Calculated properties

rock-salt SrSe (space group Fm-3m) | revPBE | a-axis length 6.362 Å; vs measured: a = 6.23 Å (cF8)
orthopyroxene-type MnGeO3 | r2SCAN+U | V/N 12.3 A^3/atom; vs measured: volume = 12.07 Å³/atom (diffraction)
KInTe2O6 (space group Pnma) | r2SCAN+D4 | E_f -1.53 eV/atom
chalcopyrite GaAgTe2 | LAK | V/N 32.9 A^3/atom; vs measured: volume = 29.51 Å³/atom (diffraction)
In2Eu3P4 (space group Pnnm) | r²SCAN | a-axis length 6.635 Å | b lattice parameter 16.012 Å | lattice parameter c 4.283 Å; vs measured: a = 6.699, b = 16.097, c = 4.271 Å (90 K, diffraction, on the paper's own axes)
Rb2In2Te6O16 (space group P-1), structure from r2SCAN relaxation | DD-r2SCANH with spin-orbit coupling | calculated band gap 5.53 eV
monticellite (MgCaSiO4) | PBE+D3 | calculated band gap 4.80 eV
Ni2B (space group I4/mcm) | HSE | V/N 8.5 A^3/atom; vs measured: volume = 8.82 Å³/atom (diffraction)
perovskite SrGeO3 | r2SCAN, at 300 K with vibrations | V/N 11.2 A^3/atom; vs measured: SrGeO3 (C2/c): volume = 15.91 Å³/atom (293 K, diffraction)
tetragonal zircon BiVO4 (space group I41/amd) | vdW-DF-cx | E_f -2.04 eV/atom
TaGa3Sr3Si2O14 (space group P321) | PBE+D3 | calculated band gap 3.99 eV
alpha-BiB3O6 (space group C2) | optB88-vdW | calculated band gap 3.74 eV; vs measured: band gap = 4.55 eV (single crystal)
C15 Pt2Er | r2SCAN0 | V/N 18.0 A^3/atom; vs measured: volume = 18.11 Å³/atom (diffraction)
Fe2SrAs2 (space group I4/mmm) | optB88-vdW (remark: the same as without the splitting, since it is a metal in optB88-vdW) | highest Γ phonon frequency (with NAC) 282 cm^-1
D-type Er2S3, structure from r2SCAN relaxation | HSE (remark: 4f levels left out) | calculated band gap 2.30 eV; vs measured: band gap = 2.58 eV (monoclinic, single crystal)
A15 Mo3Si (space group Pm-3n) | PBE+D3 | C33 509 GPa | C44 120 GPa | C66 120 GPa; vs measured: C44 = 130 GPa (single crystal, nanoindentation)